compound & space group & case & measured & theory & ionisation energy by DD-RSH-CAM [eV] & electron affinity by DD-RSH-CAM [eV] \\
\hline
BiCaO$_{2}$Cl(0001) surface & R$\bar{3}$m, no. 166 & - & - & DD-RSH-CAM, with the vacuum from r2SCAN+rVV10 & 10.37 & 6.13 \\
ordered BeTe$_{0.5}$Se$_{0.5}$(100) surface & P$\bar{4}$m2, no. 115 & - & - & DD-RSH-CAM, with the vacuum from r2SCAN+rVV10 & 6.00 & 3.08 \\
KAs$_{4}$O$_{6}$I(0001) surface & P6/mmm, no. 191 & - & - & DD-RSH-CAM, with the vacuum from r2SCAN+rVV10 & 7.05 & 2.54 \\
orthorhombic germanium monosulfide(100) surface & - & - & GeS (Pnma): electron affinity = 4.11 eV (photoemission ionisation energy minus band gap); GeS (orthorhombic layered, Pnma): ionisation energy = 5.74 eV (XPS) & DD-RSH-CAM, with the vacuum from r2SCAN+rVV10 & 5.08 & 3.43 \\
K3Ag3As2 & R-3m & (0001) surface & - & DD-RSH-CAM, with the vacuum from r2SCAN+rVV10 & 3.15 & 1.10 \\
zinc-blende GaP & F-43m & (110) surface & ionisation energy = 6.01 eV ((110) face), electron affinity = 3.74 eV ((110) face, photoemission ionisation energy less the band gap) & DD-RSH-CAM, with the vacuum from r2SCAN+rVV10 & 5.76 & 3.46 \\
Pb$_{2}$SiO$_{5}$(100) surface & C2/c, no. 15 & - & - & DD-RSH-CAM, with the vacuum from r2SCAN+rVV10 & 7.63 & 3.76 \\
Be$_{2}$Zn$_{3}$Se$_{5}$(100) surface & C2, no. 5 & - & - & DD-RSH-CAM, with the vacuum from r2SCAN & 6.29 & 2.40 \\